At the HSE06 level, monoclinic ordered Cs1.5Rb0.5PbSn in C2, monoclinic shows a computed band gap of 1.10 eV. At the r2SCAN level, orthorhombic YPtSn in Pnma, orthorhombic shows a compression modulus of 119 GPa. According to r2SCAN+rVV10, monoclinic Ga2SnO3 in C2/m, monoclinic (spin-paired calculation) has a volume per atom of 13.4 Å^3/atom. According to r2SCAN, cubic LuRu in Pm-3m, cubic has a compression modulus of 136 GPa. At the HSE06 level, Na3HfRuO6 in R-3c shows a computed minimum direct band gap of 2.60 eV. At the r2SCAN level, monoclinic Sr2Y2O5 in P21/m, monoclinic shows a volume per atom of 15.4 Å^3/atom. According to r2SCAN+rVV10, BiBO3 in R-3c has a net spin moment of 0.00 Bohr magnetons per atom. At the r2SCAN level, ZnScNb2N5 in Cmcm shows a formation energy from the elements of -1.06 eV per atom. According to r2SCAN, La3RuIn in Pnma has a formation energy from the elements of -0.43 eV per atom. According to r2SCAN, monoclinic Sr2Mg3S5 in C2/m, monoclinic has a net spin moment of 0.00 Bohr magnetons per atom. According to the RPA on a second structure type (on r2SCAN's orbitals), tetragonal NaAlO2 in I-42d, tetragonal (type: NaFeO2) has an E_rel (α-NaFeO2 type, RPA) of 6 meV atom⁻¹ and an abs(E_RPA − E_RPA(α-NaFeO2-type)) of 6 meV atom⁻¹. At the r2SCAN+rVV10 level, tetragonal Y2Pt2Te5 in P42/m, tetragonal shows a volume per atom of 29.0 Å^3/atom. At the r2SCAN level, rhombohedral Ba2Ni17(11-23) surface in R-3m, rhombohedral shows a surface energy γ of 1.40 J m-2. Experiment gives Ni2ZrSn (Fm-3m) a density of 8.82 g/cm³ (MnCu2Al type (Heusler), X-ray density, X-ray powder diffraction). According to r2SCAN, full-Heusler Ni2ZrSn has a calculated density of 8.82 g/cm3, an energy above the lowest-energy combination of other phases of 73 meV atom⁻¹ and a density of states at the Fermi level of 0.51 per eV per atom. According to r2SCAN+rVV10, trigonal CoPtGa2Te6 in P-31m, trigonal has a maximum local magnetic moment of 2.00 μ_B, a magnetization of 0.00 T, an absolute spin polarisation at the Fermi level of 0.00 % and an energy by which FM order is favored over the best competing order of -67 meV per magnetic atom. According to r2SCAN+U, Ni2Hf2Ti3O12 in Pc has a formation energy from the elements of -2.99 eV per atom. At the G0W0@HSE06 with spin-orbit coupling level, LiZnIn3Bi4 in P-43m (start: HSE06) shows a class margin from G₀W₀ quasiparticle energies of 1.51 eV, a signed inversion gap at the G0W0 level (negative when bands are inverted) of -1.51 eV and a persistent inversion energy in the single-shot GW approximation of -1.51 eV. According to r2SCAN, orthorhombic CoNi2Ge2 in Cmcm, orthorhombic has a maximum local magnetic moment of 1.19 μ_B, a magnetization of 0.00 T, an absolute spin polarisation at the Fermi level of 0.00 % and an energy by which FM order is favored over the best competing order of -13 meV per magnetic atom. According to r2SCAN+rVV10, monoclinic AgCu2SbO4 in Pm, monoclinic has a formation energy from the elements of -0.90 eV per atom. According to PBEsol+DMFT at 600 K with a fixed double counting, paramagnetic, rutile FeO2 (double counting: fixed, bands: pbesol, kelvin: 600) has a charge gap of the paramagnetic DMFT solution of 0.0 eV, a maximum persistent local magnetic moment along one axis in the paramagnetic state (DMFT) of 1.71 μ_B and a maximum DMFT instantaneous local moment √⟨m_z²⟩ of 2.25 μ_B. At the r2SCAN level, Ca2La4Ni3N6 in Immm shows a formation energy from the elements of -1.09 eV per atom. At the r2SCAN+rVV10 level, triclinic IrTeF7 in P1, triclinic shows a net spin moment of 0.00 Bohr magnetons per atom. In the lab, NaBiO2 (C2/c) shows a volume of 15.60 Å³/atom (diffraction). At the r2SCAN level, NaBiO2 in C2/c shows a volume per atom of 15.5 Å^3/atom. At the r2SCAN level, monoclinic Y2BeO4 in P21/c, monoclinic shows a rigidity modulus of 83 GPa and an elastic modulus of 212 GPa.